Computed values

A7 antimony, under biaxial strain of +1.2% in the (0001) plane | DFT (PBEsol) | lowest Γ-point phonon frequency excluding acoustic modes (imaginary reported as negative): 78.51 1/cm
monoclinic MgZn7S8 [Pm, no. 6] | DFT (PBEsol) | electron effective mass: 0.18 mₑ
hexagonal BaZrTe3 [P63/mmc, no. 194] | PET-MAD-S 1.6 (machine-learned potential) | C11: 52.35 GPa | C12: 34.46 GPa | C13: 17.38 GPa | C33: 64.30 GPa | C44: -15.72 GPa
monoclinic Na4RuPtSb4 [C2/m, no. 12], uniaxially strained by +1.5% along [010] | DFT (PBE) | electronic DOS in a window of about ±0.2 eV centered on the Fermi energy: 0.401 states/eV per atom | elastic strain energy: 0.727 meV per atom | uniaxial stress σ (positive in tension): 0.696 GPa
cubic FePd (iron palladium) [Pm-3m, no. 221] | MACE-MPA-0 (machine-learned potential) (remark: not the ground state) | atomic volume: 14.4 A^3/atom
monoclinic Hf2NbVN4 [C2/m, no. 12], uniaxially strained by -0.8% along [010] | DFT (PBEsol) | lattice parameter along the a axis: 10.20 Å | b-axis length: 3.092 Å | c-axis length: 5.405 Å | volumetric mass density: 11.03 g/cc | average nearest-neighbor distance: 2.161 Å | d_min(N–first shell): 2.146 Å
LaB2C2 [P4/mbm] | DFT (PBE) | atomic volume: 11.6 A^3/atom; vs expt.: volume = 11.55 Å³/atom (diffraction)
hexagonal Be5Sc [P6/mmm, no. 191], under biaxial strain of -1% in the (0001) plane | DFT (r2SCAN) | electronic DOS in a window of about ±0.2 eV centered on the Fermi energy: 0.260 states/eV per atom | elastic strain energy: 1.881 meV per atom | direction-averaged in-plane stress σip (positive for tension): -2.753 GPa
orthorhombic BC2N [Pmm2, no. 25] | DFT (PBEsol) | atomic volume: 5.8 A^3/atom
hexagonal close-packed nickel | DFT (PBE) | electronic DOS in a window of about ±0.2 eV centered on the Fermi energy: 1.963 states/eV per atom | near-EF spin polarization: -82.89 % | maximum atom-resolved spin moment: 0.686 μ_B; vs expt.: Ni (fcc, Fm-3m): ordered moment = 0.6 μB (for Ni, 0 K, neutron diffraction)
tetragonal ThOs2Si2 [I4/mmm, no. 139], +3% [001] uniaxial strain, lateral dimensions fixed | DFT (PBEsol) | electronic DOS in a window of about ±0.2 eV centered on the Fermi energy: 0.556 states/eV per atom | elastic strain energy: 13.31 meV per atom | uniaxial stress σ (positive in tension): 7.816 GPa
hexagonal HfCd2 [P63/mmc, no. 194], under biaxial strain of +2% in the (0001) plane | DFT (PBE) | electronic DOS in a window of about ±0.4 eV centered on the Fermi energy: 0.969 states/eV per atom | elastic strain energy: 8.667 meV per atom | direction-averaged in-plane stress σip (positive for tension): 2.841 GPa
antifluorite magnesium stannide | r2SCAN+D3(BJ) | bulk modulus B0: 48 GPa; vs expt.: bulk modulus = 41.3 GPa (Voigt average from measured stiffnesses)
rhombohedral InAlO3 [R3c, no. 161], under biaxial strain of +2.25% in the (0001) plane | SevenNet-0 (machine-learned potential) | atomic volume: 10.9 A^3/atom
trigonal RuCoNiSi6 [P3m1, no. 156], uniaxially strained by -2% along [1-100] | DFT (PBE) | electronic DOS in a window of about ±0.2 eV centered on the Fermi energy: 0.356 states/eV per atom
MgSiAs2 [Pna21] | MACE-MPA-0 (machine-learned potential) (remark: without LO-TO splitting) | highest optical phonon frequency at Γ: 374 1/cm
rhombohedral TiCrC2 [R-3m, no. 166], uniaxially strained by -1.2% along [0001] | WC | calculated Eg: 0.00 eV
rhombohedral Sn2Pb3Si3 [R3m, no. 160] | DFT (PBE) | volumetric mass density: 6.047 g/cc | average nearest-neighbor distance: 2.722 Å | lattice parameter along the a axis: 4.482 Å | c-axis length: 44.67 Å | mean Pb-site bond distance (CN = 4): 2.789 Å
erniggliite (Tl2As2SnS6) | DFT (PBEsol) (remark: doubtful) | total (electronic + ionic) dielectric constant: 18.8
trigonal GaAl2 [P-3m1, no. 164], under +1.5% shear between [1-100] and [0001] | MACE-MPA-0 (machine-learned potential) | elastic strain energy: -0.489 meV per atom | shearing stress: -0.301 GPa
PbMgSSe [P4/mmm] | PET-OMat-S (machine-learned potential) | lowest Γ-point phonon frequency excluding acoustic modes (imaginary reported as negative): -141.8 1/cm
1T-SnSe2 [P-3m1] | r2SCAN+rVV10 | atomic volume: 26.4 A^3/atom; vs expt.: volume = 25.74 Å³/atom (diffraction)
LuGa2AlS6 [R3], +3% biaxial strain in the (0001) plane | rev-vdW-DF2 | electron effective mass: 0.19 mₑ
tetragonal AuGaTe2 [P4/nmm, no. 129], under biaxial strain of +3% in the (001) plane | DFT (PBEsol) | electronic DOS in a window of about ±0.2 eV centered on the Fermi energy: 0.467 states/eV per atom